Computed values

DFT (PBE) predicts that cesium lithium lead chloride (CsLiPb2Cl6) (No. 123) (at 1.5 GPa) has a mean electron effective mass of 0.29 electron masses. In experiments on GaSb (zinc blende, F-43m), the highest zone-centre phonon is 225.6 cm⁻¹ (Raman scattering). DFT (PBEsol) predicts that GaSb (P4/mmm) (remark: doubtful: the k-mesh, or the interpolation on it, may be too coarse; without LO-TO splitting) has a highest zone-center phonon frequency of 106 cm⁻¹. DFT (PBEsol) gives GeSi3O8 (Cmmm) (+0.5% biaxial strain in the (001) plane) a volume of 8.3 Å³ per atom. In experiments on unstrained NbP (I41md), a = 3.332 Å. In experiments on unstrained NbP (tetragonal, I41md), the density is 6.5 g/cm³ (298 K). DFT (PBE) predicts that niobium monophosphide (No. 109) (under biaxial strain of -1% in the (001) plane) has a lattice constant a of 3.309 Å, a lattice constant c of 11.54 Å, a density of 6.513 g/cm³, a mean distance to the nearest neighbour of 2.531 Å, a shortest distance from P to its first shell of neighbours of 2.531 Å and a longest distance from P to its first shell of neighbours of 2.534 Å.